Computed values

Calculations on intermetallic Ta2W2Ti [#107] with PBEsol yield an elastic constant C33 of 305.8 GPa, an elastic constant C44 of 51.80 GPa, a Drude plasma energy (mean over directions) of 6.242 eV, a Drude plasma energy (in the basal plane) of 6.865 eV, a Drude plasma energy (along c) of 4.755 eV and a resistivity times mean free path, ρλ (mean over directions) of 5.839 10⁻¹⁶ Ω m².

With HSE12+SOC, we obtain for intermetallic ZrNi4Sn [#216] a density of states within about 0.2 eV of the Fermi level of 0.599 states/eV per atom.

Calculations on titanium nitride (TiN) (+1.5% (001) biaxial strain) with PBEsol yield a resistivity from phonons at 300 K (in the basal plane) of 17.90 μΩ cm, a resistivity from phonons at 300 K (along c) of 13.88 μΩ cm, an electron-phonon coupling constant λ of 0.735 and an electrons' mean free path at 300 K of 3.832 nm. When unstrained TiN (fcc, Fm-3m) is measured, the resistivity is 21.7 μΩ cm (293 K). When unstrained TiN (rock-salt, Fm-3m) is measured, the resistivity is 25 μΩ cm.

Calculations on Pb5STe4 [#12] with PBEsol yield an energy of formation of -0.4 eV per atom.

Calculations on Zn2STe [P3m1] (+2% uniaxial strain along [11-20]) with GW (G0W0@HSE06) yield a theoretical band gap of 1.7 eV. Measurements on unstrained ZnS0.5Te0.5 (alloy) find a band gap of 2.36 eV.

With HSEsol, we obtain for cadmium tin selenide (Cd3SnSe4) [#121] (+1% uniaxial strain parallel to [100]) a volume of 30 Å³ per atom.

Calculations on TiRh2In [P4/mmm] with HSEsol yield a theoretical band gap of 0.0 eV.

With PBEsol, we obtain for TiV2Ga3 [Cmmm] (-2.4% uniaxial strain along [010]) a density of states within about 0.2 eV of the Fermi level of 0.533 states/eV per atom, an energy relative to the unstrained cell of 2.425 meV/atom and a uniaxial stress, positive in tension of -2.238 GPa.

With MS0, we obtain for barium strontium calcium sulfide (BaSr2CaS4) [#65] an energy of formation of -2.3 eV per atom.

Calculations on AgAsSc2Se2 [#119] with PET-OMAD-S (machine-learned potential) yield a bulk modulus of 57 GPa.

Calculations on intermetallic BaY4Ca [#123] with SevenNet-0 (machine-learned potential) yield a shear modulus (Hill average) of 6.85 GPa, a Young's modulus (Hill average) of 18.88 GPa, an elastic constant C11 of 35.81 GPa, an elastic constant C12 of 19.79 GPa, an elastic constant C13 of 21.13 GPa and an elastic constant C33 of 36.74 GPa.

Calculations on intermetallic AuAg4In [#6] with optB88-vdW yield a volume of 19 Å³ per atom.

With LDA, we obtain for gamma''-NbNi3 (+0.5% uniaxial strain parallel to [110]) a density of states within about 0.2 eV of the Fermi level of 0.410 states/eV per atom, a mean Fermi velocity of 4.128 10⁵ m/s, an energy relative to the unstrained cell of 0.275 meV/atom and a uniaxial stress, positive in tension of 1.445 GPa.

Calculations on F2La2SSe [#44] with r2SCAN+D3(BJ) yield a mean electronic relative permittivity of 5.514 and a long-wavelength refractive index (mean over directions) of 2.348.

With HSE06, we obtain for BaC3Cd2N6 [#12] a theoretical band gap of 3.6 eV.

Calculations on sodium silver hafnium sulfide (NaAg3HfS4) [#215] (applied [001]–[110] shear of +3.38%) with PBEsol yield an energy relative to the unstrained cell of 0.858 meV/atom and a shear stress of 0.335 GPa.

Calculations on lithium silver bismuth bromide (Li2AgBiBr6) [#146] (+1% (0001) biaxial strain) with LDA yield an energy relative to the unstrained cell of 0.672 meV/atom and a mean in-plane stress, positive in tension of 0.435 GPa.

With LDA, we obtain for CuN2P [#122] (remark: doubtful: it includes the strain energy of another functional's geometry) an energy of formation of -0.5 eV per atom.

With mBJ, we obtain for intermetallic MgZrRhAl [#216] a hole mass (harmonic mean over directions) of 0.872 m_e.

Calculations on Zr6SeS3 [Amm2] with LDA (remark: doubtful: it includes the strain energy of another functional's geometry) yield an energy of mixing from Zr3Se2 and Zr3S2 in the I4/mmm structure of 14.39 meV/atom.

Calculations on hafnium zirconium niobium nitride (Hf3ZrNb2N6) [#187] with LDA yield a density of states within about 0.4 eV of the Fermi level of 0.342 states/eV per atom.

With r2SCAN, we obtain for intermetallic Zr5TiSn2 [#139] a density of states within about 0.4 eV of the Fermi level of 1.171 states/eV per atom.

With LDA, we obtain for ClLaO3Se [#11] an energy of formation of -2.1 eV per atom.

With MACE-MPA-0 (machine-learned potential), we obtain for cesium indium oxide (CsInO2) [#166] (remark: without LO-TO splitting) a top optical phonon of 407 cm⁻¹.

With LDA, we obtain for wurtzite MgSe [P63mc] (-1% biaxial strain in the (0001) plane) an energy relative to the unstrained cell of 1.476 meV/atom and a mean in-plane stress, positive in tension of -0.938 GPa.

Calculations on silver lanthanum telluride (AgLaTe2) [#166] with HSE06 yield a mean electron mass of 0.52 electron masses.

Calculations on ScSbSe3 [P21/m] (+2% uniaxial strain along [100]) with HSE06+D3(BJ) yield a theoretical smallest direct gap of 1.270 eV, an energy relative to the unstrained cell of 2.265 meV/atom and a uniaxial stress, positive in tension of 1.451 GPa.

With LDA, we obtain for Heusler Co2FeGe a net moment of 1.2 μB per atom. Measurements on Co2FeGe (Fm-3m) find a saturation moment per atom of 1.435 μB (full-Heusler).

With HSE06, we obtain for SrZn2PtGe [I4mm] a density of states within about 0.2 eV of the Fermi level of 0.300 states/eV per atom.

With PBEsol+SOC, we obtain for Co2FeSi [Fm-3m] a density of states within about 0.2 eV of the Fermi level of 1.126 states/eV per atom, a largest spin moment on one atom of 2.727 μB and a largest orbital moment on one atom, in size of 0.067 μB. Experiment gives Co2FeSi (Fm-3m) an ordered moment of 2.6 μB (L2_1 full Heusler, for Fe, 300 K, XMCD at L2).

Calculations on WPtS2Se2 [C2/m] with r2SCAN+rVV10 yield a volume of 20 Å³ per atom.

Calculations on CGe7 [#8] with r2SCAN yield a density of states within about 0.2 eV of the Fermi level of 0.108 states/eV per atom.